Calculated properties

Compound  Space group  Case  Theory  Remark  Result  measured
Hf5CN4  R-3m  dilute W solute  DFT-r2SCAN  -  heat of solution of W on Hf's site 1.11 eV; heat of solution of W on Hf's site at saturation 1.11 eV; change of volume by one atom of W on Hf's site -3.6 Å³  -
1T-TiS₂  -  copper in an interstitial position  a hydrogen-like model (on r2SCAN+rVV10's band mass)  a hydrogen-like estimate  defect's donor level, below the conduction-band bottom 0.00 eV; defect's deepest level, from the nearer band edge 0.00 eV  -
Na₂Ir₂O₇  Imma, #74  -  DFT-r2SCAN  -  magnetic moment 0.0 μB/atom  -
TlBS2  R-3m  -  r2SCAN+rVV10  -  formation energy -0.6 eV/atom  -
SiSe₂  P2₁/c, #14  -  r2SCAN+rVV10  -  volume 28 Å³/atom  SiSe2 (Ibam): volume = 28.25 Å³/atom (diffraction)
Zn₁₆Si₁₇Sb₃₁  C2, #5  spin-paired calculation  HSEsol  -  volume 27 Å³/atom  -
BaMg7Zn56O64  Cm  -  DFT-HSE06  -  calculated band gap 2.8 eV  -
Ag2GaAlSe4  I-4  (101) surface  DFT-r2SCAN  -  surface energy 0.4 J/m2  -
LiSn₂Se₃  Immm, #71  -  r2SCAN+rVV10  -  volume 24 Å³/atom  -
HfNbAlC  P-3m1, #164  -  DFT-r2SCAN  -  formation energy -0.7 eV/atom  -
beta-ZnP₂  -  -  DFT-HSE06  -  calculated least direct gap 1.44 eV; density 3.53 g/cm³; energy above competing phases -115 meV/atom  band gap = 1.6 eV (black modification (type 2), single crystal, 2 K, from D exciton series, E perpendicular to c), density = 3.55 g/cm³ (β, monoclinic)
KCuTe  P6₃/mmc, #194  -  DFT-r2SCAN  -  density 4.45 g/cm³; energy above competing phases -4 meV/atom; cohesive energy 3.04 eV/atom  -
Pd5GaAs  P4/mmm  (100) surface  DFT-r2SCAN  -  work function 4.6 eV  -
Cu7Sn4ReSe4S8  P1  -  DFT-r2SCAN  -  density 5.38 g/cm³; energy above competing phases 128 meV/atom; cohesive energy 3.69 eV/atom; states at Fermi level 0.28 per eV per atom  -
CsPd2Te3  P-3m1  -  DFT-r2SCAN  -  bulk modulus 19 GPa  -
Pr₂CoGa₄Si₂  I4/mmm, #139  -  DFT-r2SCAN  -  density 6.46 g/cm³; energy above competing phases 173 meV/atom; states at Fermi level 0.26 per eV per atom  -